Computed values

Within GGA-PBEsol, Pd$_3$Co$_3$Fe (Imm2) is found to have a net spin moment of 1.30 μB/atom. Within GGA-PBEsol, RhIr$_2$Sc$_4$ (R$\bar{3}$m) is found to have a minimum optical phonon frequency ω$_{min}$ at the Γ point (imaginary modes negative) of 85.73 1/cm. V$_{\mathrm{Zn}}$[0] (next to 6 Hf, 1 In and 4 Zn) in InZn$_3$Hf$_2$ (Fmmm) (36 atoms/cell) was studied in r²SCAN, where its average outward relaxation of the first-neighbor shell around the defect equals 0.013 Å and its largest host-atom relaxation distance equals 0.206 Å. Within GGA-PBEsol, a (001)-oriented Al$_2$Cr surface (I4$_1$/amd) (slab thickness = 17.3 Å) is found to have an E$_{vac}$ − E$_F$ of 4.59 eV. a (110)-oriented Zn$_2$AgSc surface (F$\bar{4}$3m) (slab thickness = 6.8 Å) was studied in HSE06, where its E$_{vac}$ − E$_F$ equals 3.99 eV. a (10$\bar{1}$0)-oriented Hf$_6$Si$_2$P surface (P$\bar{6}$2m) (slab thickness = 6.2 Å) was studied in GGA-PBEsol, where its surface energy γ equals 2.44 J m⁻². A (11$\bar{2}$0) slab of HgSrO$_2$ (t ≈ 12 Å, outermost Hg atoms replaced with Zn) was studied in HSEsol, where its electron affinity χ equals 1.66 eV. Within vdW-DF3-opt1, a (010) slab of WSi$_2$C$_3$ (~14 Å thick, indexed on the ordered crystal's axes, outermost C replaced by Ge) is found to have an E$_{vac}$ − E$_F$ of 4.61 eV. a (10$\bar{1}$0)-oriented AlIn$_2$N$_3$ surface (P$\bar{3}$m1) (slab thickness = 13.6 Å) was studied in PET-OMat-S (machine-learned potential), where its surface energy γ equals 1.56 J m⁻². Within MACE-MPA-0 (machine-learned potential), MgLa2ZrO6 (P21/c) is found to have a heat of formation of -3.45 eV atom⁻¹. Within GGA-PBEsol, Nb$_{\mathrm{Hf}}$ in MoZr$_2$HfN$_4$ (P3m1) (1-in-4 replacement) is found to have an electronic DOS in a window of about ±0.4 eV centered on the Fermi energy of 0.471 states/eV per atom. Within HLE16, V$_{\mathrm{Zn}}$[0] (site 1 of 3) in ZnMgO$_2$ (Pmm2) (32 atoms/cell) is found to have a total magnetization of the cell of 2.004 Bohr magnetons and a maximum site-projected spin moment of 0.463 Bohr magnetons. Within TM, the (11-20) surface of K2PbSnAs2 (P3m1) (6.3 Å film) (remark: doubtful: it includes the strain energy of another functional's geometry) is found to have a surface energy γ of 0.43 J m⁻². NpB$_2$C (R$\bar{3}$m) was studied in GGA-PBEsol, where its electronic DOS in a window of about ±0.4 eV centered on the Fermi energy equals 1.248 states/eV per atom, its spin polarization near the Fermi level equals 70.60 % and its maximum site-projected spin moment equals 2.803 Bohr magnetons. In experiments on NpB2C (R-3m), the ordered moment is 1.05 μB (for Np, 4 K, 237Np Mössbauer spectroscopy). Within r2SCAN+D3(BJ), a two-dimensional crystal of ZrHfSe$_2$Te$_2$ (Pm) (number of layers: 2) is found to have an average nearest-neighbor distance ⟨d$_{NN}$⟩ of 2.741 Å, a thickness excluding van der Waals radii of 9.952 Å and a mean interlayer distance of 6.444 Å. ZrMnGe2 (P4/nmm) was studied in r²SCAN, where its maximum site-projected spin moment equals 2.771 Bohr magnetons.